DFT results

We ran r2SCAN meta-GGA on Hf2Nb3Al2Si2 in Pnma and found that its volume per atom is 17.2 Å^3/atom.
When Sc2Nb2AlC2Cl in P63/mmc is calculated with r2SCAN meta-GGA, the volume per atom is 14.9 Å^3/atom.
We ran r2SCANh on MgInAsTe in Pmn21 and found that its volume per atom is 30.7 Å^3/atom.
We ran rev-vdW-DF2 on TiTa4Mo3Te in P4/nmm and found that its volume per atom is 17.8 Å^3/atom.
We ran r2SCAN meta-GGA on C15 HfZn2 and found that its volume per atom is 16.1 Å^3/atom. As measured, HfZn2 (Fd-3m) has a volume of 16.34 Å³/atom (diffraction).
We ran r2SCAN+rVV10 on TlAgSe2 in Pna21 and found that its volume per atom is 28.7 Å^3/atom. When TlAgSe2 (P-31m) is measured, the volume is 28.01 Å³/atom (diffraction).
When Ba3In2As4 in Pnnm is calculated with HSEsol, the volume per atom is 31.7 Å^3/atom.
We ran r2SCAN+rVV10 on NaGdAu14Se16 in C2/m and found that its volume per atom is 23.8 Å^3/atom.
When Cs2Mg2RhSb3O12 in P-1 is calculated with r2SCAN meta-GGA, the volume per atom is 15.9 Å^3/atom.
We ran r2SCAN meta-GGA on NaLi6CaCo10Al12 in P4mm and found that its volume per atom is 15.7 Å^3/atom.
We ran r2SCAN meta-GGA on Nb2Mn2FeSi in C2/m and found that its volume per atom is 13.6 Å^3/atom.
We ran r2SCAN meta-GGA on iron diboride (FeB2) in Cmcm and found that its volume per atom is 7.0 Å^3/atom. Measurements on FeB2 (P6/mmm) find a volume of 8.12 Å³/atom (diffraction).
We ran r2SCAN+rVV10 on SnV2Br6 in P2/m and found that its volume per atom is 29.3 Å^3/atom.
When MgCdPtO4 in Imma is calculated with r2SCAN meta-GGA, the volume per atom is 12.1 Å^3/atom.
We ran r2SCAN+rVV10 on TiFeSi in Ima2 (no spin) and found that its volume per atom is 12.6 Å^3/atom. When TiFeSi (Ima2) is measured, the volume is 13.23 Å³/atom (diffraction).
When Sc3SbTe in Pnma is calculated with DFT (PBEsol), the volume per atom is 23.4 Å^3/atom.